Ga$_{3}$P$_{2}$As [I-4m2], (100) face, 3.9 Å thick film by DFT (PBEsol) → electron affinity 3.6 eV
ordered WS$_{1.5}$Se$_{0.5}$ [Pm], nanosheet, 2 layers thick by DFT (PBE) (remark: doubtful) → electron affinity 3.5 eV
orthorhombic GeS [Pnma], sheet, 3 layers by DFT (r2SCAN) → electron affinity 3.5 eV; vs measured: GeS (Pnma): electron affinity = 4.11 eV (photoemission ionisation energy minus band gap)
ordered MoTe$_{0.25}$S$_{0.75}$Se, nanosheet by HSE06@PBE (remark: doubtful) → electron affinity 3.4 eV